At the rVV10 level, 2H-molybdenum(IV) telluride (+1.2% uniaxial strain along [1-100]) shows a mean lateral strain ε_lat of -0.281 %.
Experiment gives Na3Sb (P63/mmc) at ambient pressure a volume of 29.48 Å³/atom (diffraction). At the LAK level, Na3Sb in Pmm2 (at 1 GPa) shows a cell volume per atom of 27 Å^3/atom.
According to MACE-MPA-0 (machine-learned potential), O6 Pb1 Sn1 Ti2 in P4/mmm, tetragonal has a cell volume per atom of 12 Å^3/atom.
At the DFT (PBE) level, Cl1 F1 O1 Pb2 in Cmme, orthorhombic (+2.4% biaxial strain in the (001) plane, other dimensions held) shows an E_strain of 4.993 meV atom⁻¹ and a mean biaxial stress (tension positive) of 1.548 GPa.
At the PBE+U level, Eu7 Li8 Sn10 in Cmmm, orthorhombic shows a largest on-site spin moment of 6.750 Bohr magnetons.
According to r2SCAN meta-GGA, Co1 Ga1 O5 Sr2 in Fmmm, orthorhombic has a largest on-site spin moment of 2.890 Bohr magnetons.
According to r2SCAN meta-GGA, Cd1 Hg2 Se1 Te2 in P3m1, trigonal has a cell volume per atom of 33 Å^3/atom.
According to DFT (PBEsol), Ag1 Mg1 Sb1 in P4/nmm, tetragonal (on the lattice of KMgSb) (remark: doubtful) has a mean density of states in a window of roughly ±0.2 eV centred on EF of 0.202 states/eV per atom.